According to rev-vdW-DF2, AsCl₃ (space group P2₁2₁2₁, orthorhombic) has an atomic volume of 27.8 Å³ per atom.

According to GGA-PBEsol, NaNb₄O₅F (space group P4/mmm, tetragonal) has an atomic volume of 12.8 Å³ per atom.

At the SevenNet-l3i5 (machine-learned potential) level, NiAs-type TiSb (space group P63/mmc) shows an atomic volume of 22.2 Å³ per atom. Measurements on TiSb (P63/mmc) find a volume of 22.91 Å³/atom (diffraction).

According to GGA-PBEsol, gallium aluminum oxide (Ga₃AlO₆) (space group Cm, monoclinic) (ε_biax = -2.25% in the (010) plane) has an atomic volume of 10.0 Å³ per atom.

According to MACE-MPA-0 (machine-learned potential), scandium gallium aluminum oxide (Sc₂GaAlO₆) (space group Cm, monoclinic) has an atomic volume of 11.1 Å³ per atom.

At the GGA-PBEsol level, strontium magnesium oxide (Sr₃MgO₄) (space group P4/mmm, tetragonal) shows an atomic volume of 15.3 Å³ per atom.

According to GGA-PBEsol, TaNbC2 (space group P-6) (-2.4% biaxial strain in the (0001) plane) (remark: doubtful: the cell may not be fully relaxed) has an atomic volume of 11.6 Å³ per atom.

According to rVV10, ZrPdS4 (space group P2/m) (+2.4% biaxial strain in the (100) plane) has an atomic volume of 21.4 Å³ per atom.